Simulation summary

tetragonal ZrAl2BaS6 (I-42m)
functional: PBE
hole effective mass (harmonic mean over directions): 0.385 m_e

L12 Pt3Y
functional: PBE
V/N: 17.5 A^3/atom
measured: volume = 16.84 Å³/atom (diffraction)

Li2VNbS6 (R3)
functional: PBE
V/N: 18.8 A^3/atom

orthorhombic HfGeSi (Fdd2), under an applied pressure of 1.5 GPa
functional: PBEsol
mean density of states in a window of roughly ±0.2 eV centred on EF: 0.312 states/eV per atom

monoclinic NbLa2CaO6 (P21/c), fixed CaLa2TiO6 cell
functional: PBEsol
⟨dNN⟩: 2.109 angstrom
mean bond length between the Nb site and its 6 nearest neighbours: 2.022 angstrom

rhombohedral ordered Sc0.8In0.2N (R-3m)
functional: PBE
theoretical bandgap: 0.45 eV

orthorhombic ordered PbZr0.5Ti0.5O3 (Pmm2), +1.5% biaxial (010) strain at constant perpendicular cell length
functional: r2SCAN
E_strain: 3.804 meV per atom
average in-plane stress (tensile positive): 3.420 GPa

marcasite iron ditelluride
functional: PBE
cell parameter a: 5.259 angstrom
cell parameter along the b axis: 6.257 angstrom
cell parameter along the c axis: 3.894 angstrom
ρ: 8.061 g/cm^3
⟨dNN⟩: 2.558 angstrom
shortest Te nearest-neighbour distance: 2.558 angstrom
measured: a = 5.26 Å (ε, oP6, on the paper's own axes), density = 8.07 g/cm³ (marcasite, from X-ray cell)

tetragonal Ta2CaLi2O7 (I4/mmm)
functional: MACE-MPA-0 (machine-learned potential)
V/N: 12.2 A^3/atom

orthorhombic HFeO2 (Pnma)
functional: TPSS
mean density of states in a window of roughly ±0.4 eV centred on EF: 0.351 states/eV per atom
electron spin polarization in an energy window around EF: -94.01 %
largest on-site spin moment: 0.926 μB
measured: HFeO2 (goethite, Pnma): ordered moment = 3.8 μB (for Fe)

orthorhombic NaH2N, uniaxial strain ∥ [001]: +3%
functional: PBE
me*: 0.45 m_e

orthorhombic Ni3Co3Mn2 (Pmm2)
functional: PET-OMat-S (machine-learned potential)
V/N: 11.1 A^3/atom

monoclinic WSnS4 (Cm)
functional: optB88-vdW
ΔHf: -0.49 eV per atom

MnFeCo3Pd3 (Pmmm), +4.5% shear strain between [100] and [001]
functional: LDA
⟨dNN⟩: 2.475 angstrom
shortest Pd nearest-neighbour distance: 2.471 angstrom
longest Pd–neighbour distance in the first coordination sphere: 2.704 angstrom

ordered Hf0.4Zr0.2Ti0.4S2, isolated sheet, uniaxial strain εyy = +1%, y in-plane and ⊥ shortest lattice vector
functional: PBEsol
remark: doubtful
me*: 0.49 m_e

HfTi2VSi4 (Pmm2)
functional: PBE
ΔHf: -0.44 eV per atom

orthorhombic Sn4Ge2HfSiO16 (Fmmm), shear strain of +2.4% between the [001] and [010] directions
functional: r2SCAN
theoretical bandgap: 2.13 eV

NaV2O5 (Pmmn), at 12 GPa
functional: PBE0
magnetic moment: 0.12 μ_B/atom

monoclinic SnTiTe4 (P2/m), uniaxial strain ∥ [010]: -2%
functional: vdW-DF-cx
mean density of states in a window of roughly ±0.2 eV centred on EF: 0.552 states/eV per atom

tetragonal Bi3In5 (I4/mcm), +1.5% strain along the [110] axis, no transverse cell relaxation
functional: PBE
⟨dNN⟩: 3.280 angstrom
shortest In nearest-neighbour distance: 3.223 angstrom
longest In–neighbour distance in the first coordination sphere: 3.950 angstrom

A-lanthanum(III) oxide
functional: r2SCAN
V/N: 16.4 A^3/atom
measured: La2O3 (Ia-3): volume = 18.62 Å³/atom (diffraction)

hexagonal BeZrSi (P63/mmc)
functional: PBEsol
cell parameter a: 3.712 angstrom
cell parameter along the c axis: 7.152 angstrom
ρ: 4.993 g/cm^3
⟨dNN⟩: 2.359 angstrom
shortest Zr nearest-neighbour distance: 2.791 angstrom
longest Zr–neighbour distance in the first coordination sphere: 2.791 angstrom
measured: a = 3.71, c = 7.19 Å (filled NiAs type, X-ray diffraction), density = 4.95 g/cm³ (filled NiAs type, X-ray diffraction)

CaSO4 (F-43m), +2% uniaxial strain along [111]
functional: RPBE
lowest zone-centre optic mode frequency (negative when imaginary): -37.53 cm-1
mean electronic dielectric constant ε∞: 1.825
long-wavelength index of refraction (isotropic average): 1.351
extraordinary minus ordinary refractive index: 0.003
measured: unstrained CaSO4 (anhydrite, Cmcm): electronic permittivity = 2.5 (polycrystal, at optical frequencies), size of the birefringence = 0.044 (at 589 nm, gamma minus alpha); unstrained CaSO4 (phase not stated): refractive index = 1.57 (single crystal, visible light, dry salt)

trigonal ordered In0.5Ga0.5P (P3m1)
functional: LDA
V/N: 22.2 A^3/atom

orthorhombic In2GaAs3 (Cmcm), under an applied pressure of 4 GPa
functional: PBEsol
mean density of states in a window of roughly ±0.4 eV centred on EF: 0.434 states/eV per atom

rhombohedral ordered In0.2Al0.8Sb (R3m), fixed InGa4Sb5 cell
functional: PBEsol
remark: doubtful
me*: 0.30 m_e

Si3C5 (P-43m), -0.75% biaxial strain in the (001) plane
functional: WC
V/N: 9.1 A^3/atom

Fe3Ni3AlSb (Amm2), +1.5% biaxial strain in the (001) plane
functional: PBE
mean density of states in a window of roughly ±0.2 eV centred on EF: 0.830 states/eV per atom
electron spin polarization in an energy window around EF: -35.29 %
largest on-site spin moment: 2.070 μB

Sn2PtSe6 (P-3m1), at 3 GPa
functional: PBE+D3(BJ)
V/N: 22.0 A^3/atom

L11 PtCu (R-3m), +2% uniaxial strain along [0001]
functional: PET-OMat-S (machine-learned potential)
E_strain: 3.807 meV per atom
stress along the uniaxial loading direction (positive for tension): 4.413 GPa

orthorhombic BiInAg (Imm2)
functional: PBEsol
mean density of states in a window of roughly ±0.2 eV centred on EF: 0.437 states/eV per atom
⟨vF⟩: 9.331 10⁵ m/s

Sc3InN4 (Pmmm), +1.5% shear strain between [100] and [010]
functional: PBEsol
theoretical direct band gap: 0.648 eV